DFT results

Q: What does r2SCAN meta-GGA give for ZrRu₃C [Pm-3m]?
A: The crystallographic density Dx is 9.99 g cm⁻³, the energy relative to the most stable decomposition products is 28 meV/atom, the E_coh is 6.80 eV/atom and the N(EF) is 0.28 per eV per atom.

Q: What does r2SCAN meta-GGA give for hardystonite (Ca₂ZnSi₂O₇)?
A: The elastic shear modulus is 40 GPa and the tensile modulus is 105 GPa.

Q: What does r2SCAN meta-GGA give for D022 VNi₃ [I4/mmm]?
A: The crystallographic density Dx is 8.68 g cm⁻³, the energy relative to the most stable decomposition products is -48 meV/atom, the E_coh is 4.88 eV/atom and the N(EF) is 0.55 per eV per atom.

Task: estimate the r²SCAN+rVV10 result for CsLi2(NH2)3 [Cmcm].
Answer: V/N 10.6 Å³/atom
Experimentally, CsLi2(NH2)3 (Cmcm) has a volume of 11.04 Å³/atom (diffraction).